First-principles data

[rVV10] YbPO4 [I41/amd]: ΔH_f = -2.86 eV atom⁻¹ [experiment: formation enthalpy -1937 kJ/mol (powder, 298 K, oxide-melt drop solution calorimetry)]